According to HSE06, Na2Ga2O2SSe in Pm has a calculated bandgap energy of 3.53 eV. At the PBEsol level, antifluorite dilithium oxide (uniaxial strain ε = +1.5% along [111]) shows an electron band mass of 0.51 m0. At the PBEsol level, Ir3Zn in P4/mmm shows a density of states N(E) averaged over approximately EF ± 0.2 eV of 0.665 states/eV per atom, a mean carrier speed at the Fermi energy of 5.249 10⁵ m/s, a polycrystalline shear modulus in the Voigt-Reuss-Hill approximation of 142.3 GPa, a Hill Young's modulus EH of 365.7 GPa, an elastic stiffness c11 of 569.1 GPa and an elastic stiffness c12 of 125.6 GPa. At the DD-RSH-CAM+SOC level, SnGeSSe in Pmn21 shows a calculated bandgap energy of 1.25 eV. According to PBEsol+D3(BJ), boron monosulfide in P-3m1 (same cell size and shape as BSe) has a wavenumber of the lowest-lying optical phonon at the Brillouin zone centre (negative if imaginary) of 197.2 1/cm. At the PBEsol level, TiTaV2Ge2 in P4mm (remark: without LO-TO splitting) shows a highest phonon wavenumber at q = 0 (without LO–TO splitting) of 329 1/cm. At the r2SCAN level, KLi2PO3S in Cm (remark: without LO-TO splitting) shows a highest phonon wavenumber at q = 0 (without LO–TO splitting) of 1077 1/cm. At the PBEsol+D3(BJ) level, B2BrI5 in Pm shows a formation energy from the elements of -0.46 eV atom⁻¹. According to optPBE-vdW, Ti3InB in Pm-3m has a mean atomic volume of 16.4 A^3/atom. At the LAK level, GaAl3Sb3As in Pmm2 shows a mean atomic volume of 28.9 A^3/atom. At the r2SCANh level, Ag2SeI4 in I4/m (same cell size and shape as Ag2TeI4) shows a calculated bandgap energy of 2.16 eV. At the r2SCAN+rVV10 level, MnCoNiSn in F-43m (on the lattice of MnCoNiAl) shows a total magnetic moment per atom of 1.39 μB/atom. Measurements on unstrained MnCoNiSn (F-43m) find a saturation moment per atom of 1.2 μB (5 K, magnetisation isotherm to 50 kOe). At the PBEsol level, ScAl5N6 in P-4m2 ((110) biaxial strain, ε = +0.8%) (remark: without LO-TO splitting) shows a highest phonon wavenumber at q = 0 (without LO–TO splitting) of 825 1/cm. According to r2SCAN+D3(BJ)-ATM, CaCuF6 in R-3 (+1.6% biaxial strain in the (0001) plane, other dimensions held) (remark: doubtful: the average over energy may be far from the value at the Fermi level itself, and can even change the other way) has a density of states N(E) averaged over approximately EF ± 0.2 eV of 0.655 states/eV per atom. According to vdW-DF-cx, HfZrS4 in P2/m ((001) biaxial strain, ε = -2.4%) has a calculated bandgap energy of 0.62 eV. According to r2SCAN, MgZn4Se3Te2 in Cm (biaxially strained by +2% in the (001) plane, cell otherwise fixed) has a wavenumber of the lowest-lying optical phonon at the Brillouin zone centre (negative if imaginary) of 52.40 1/cm, an average high-frequency dielectric constant of 6.512 and an isotropically averaged refractive index n(λ → ∞) of 2.552. According to PET-MAD-S 1.6 (machine-learned potential), Fr2RbBiH2F4 in I4/mmm has a maximum phonon frequency at Γ (simulation cell) of 1292 1/cm. At the r2SCAN level, LaBiAl2O6 in R3 ((0001) biaxial strain, ε = +1%) shows a strain perpendicular to the (0001) plane of -0.416 %. At the HSE06 level, WVN in C2/m shows a density of states N(E) averaged over approximately EF ± 0.2 eV of 0.363 states/eV per atom. At the rev-vdW-DF2+U level, Mg3Zn2Se2Te3 in Imm2 (remark: doubtful) shows a directional harmonic mean hole mass ⟨1/mh*⟩⁻¹ of 0.374 m0. At the MACE-MPA-0+D3(BJ) (machine-learned potential) level, CaN2Cl2 in C2/m (remark: without LO-TO splitting) shows a highest phonon wavenumber at q = 0 (without LO–TO splitting) of 2392 1/cm. According to r2SCAN, TiV2Au in F-43m (same cell size and shape as TiV2Ir) has a calculated bandgap energy of 0.00 eV. At the PBEsol level, Ti2WAu in Ama2 shows a formation energy from the elements of -0.23 eV atom⁻¹. According to r2SCAN, Sc2HfTe4 in Cmmm (+2% biaxial strain in the (001) plane, other dimensions held) has a wavenumber of the lowest-lying optical phonon at the Brillouin zone centre (negative if imaginary) of 30.21 1/cm. According to r2SCAN, Hf4SnPbAs6 in I-42m has a wavenumber of the lowest-lying optical phonon at the Brillouin zone centre (negative if imaginary) of 34.21 1/cm. At the PBEsol level, ZnMoN2 in P63/mmc shows an ε(0) of 33.0. At the PBEsol level, Sr2Ca2As2S in I4/mmm shows a bulk modulus K of 44 GPa. According to HSE06, CsCuSe in Cmcm (uniaxial strain ε = -2.4% along [100]) has a wavenumber of the lowest-lying optical phonon at the Brillouin zone centre (negative if imaginary) of 24.00 1/cm. According to HSE06, Rh4Ni in I4/m has a formation energy from the elements of 0.08 eV atom⁻¹. According to HSE06, Ca3BeN2O in P4/mmm has a calculated bandgap energy of 2.29 eV. According to PBEsol, Sc4Te5Se in C2 (remark: doubtful: the gap is so narrow that the bands may be inverted) has an electron band mass of 0.64 m0. According to vdW-DF3-opt2, HfIrCu2 in P4/mmm has a mean atomic volume of 14.4 A^3/atom.